{"compound": "Ba3CaRhO6", "space_group": "R-3c", "method": "HSE", "electronic contribution to the dielectric constant": 4.49, "RI": 2.12, "refractive index anisotropy (Δn)": 0.030, "sub-bandgap reflectance": 0.129, "electronic part of the polarisability (α_el) [Å³ per formula unit]": 22.7}
{"compound": "moganite (silica)", "method": "r²SCAN", "electronic contribution to the dielectric constant": 2.37, "ε_ionic": 2.03, "RI": 1.54, "refractive index anisotropy (Δn)": 0.012, "sub-bandgap reflectance": 0.045, "electronic part of the polarisability (α_el) [Å³ per formula unit]": 2.85, "measured": "SiO2 (phase not stated): electronic permittivity 2.37; SiO2 (quartz, P3121): refractive index 1.553 (at 589.3 nm, 293 K), size of the birefringence 0.009 (approximate value)"}
{"compound": "MgHgS2", "space_group": "R3m", "method": "r²SCAN", "electronic contribution to the dielectric constant": 5.82, "ε_ionic": 5.94, "RI": 2.41, "refractive index anisotropy (Δn)": 0.108, "sub-bandgap reflectance": 0.171, "electronic part of the polarisability (α_el) [Å³ per formula unit]": 14.3}
{"compound": "rubidium hexachloroplatinate (Rb2PtCl6)", "space_group": "Fm-3m", "method": "HSE", "electronic contribution to the dielectric constant": 3.17, "RI": 1.78, "refractive index anisotropy (Δn)": 0.000, "sub-bandgap reflectance": 0.079, "electronic part of the polarisability (α_el) [Å³ per formula unit]": 23.8, "measured": "refractive index 1.817 (powder, at 589 nm, grain immersion in white light)"}
{"compound": "Sm2(CN2)3", "space_group": "C2/m", "method": "r²SCAN", "electronic contribution to the dielectric constant": 4.25, "ε_ionic": 6.40, "RI": 2.06, "refractive index anisotropy (Δn)": 0.687, "sub-bandgap reflectance": 0.120, "electronic part of the polarisability (α_el) [Å³ per formula unit]": 18.5}
{"compound": "C2H4N8O2Zn", "space_group": "C2/c", "method": "r2SCAN and r2SCAN+rVV10", "electronic contribution to the dielectric constant": 2.84, "ε_ionic": 2.40, "RI": 1.68, "refractive index anisotropy (Δn)": 0.350, "sub-bandgap reflectance": 0.065, "electronic part of the polarisability (α_el) [Å³ per formula unit]": 15.0}
{"compound": "PdGaF6", "space_group": "P-1", "method": "HSE", "electronic contribution to the dielectric constant": 2.84, "RI": 1.69, "refractive index anisotropy (Δn)": 0.065, "sub-bandgap reflectance": 0.065, "electronic part of the polarisability (α_el) [Å³ per formula unit]": 8.75}
{"compound": "ScAlN2", "space_group": "Pmc21", "method": "HSE", "electronic contribution to the dielectric constant": 5.07, "RI": 2.25, "refractive index anisotropy (Δn)": 0.075, "sub-bandgap reflectance": 0.148, "electronic part of the polarisability (α_el) [Å³ per formula unit]": 6.67}